DFT results

GFN1-xTB (tight binding) run on B5InP6 (Amm2) (remark: without LO-TO splitting) finished: highest phonon wavenumber at q = 0 (without LO–TO splitting) = 1024 cm^-1
GGA-PBEsol run on 4H-SiC (P63mc), -1% uniaxial strain along [11-20] (remark: without LO-TO splitting) finished: highest phonon wavenumber at q = 0 (without LO–TO splitting) = 912 cm^-1; vs measured: unstrained SiC (3-layer polytype, F-43m): highest zone-centre phonon = 795 cm⁻¹ (Raman)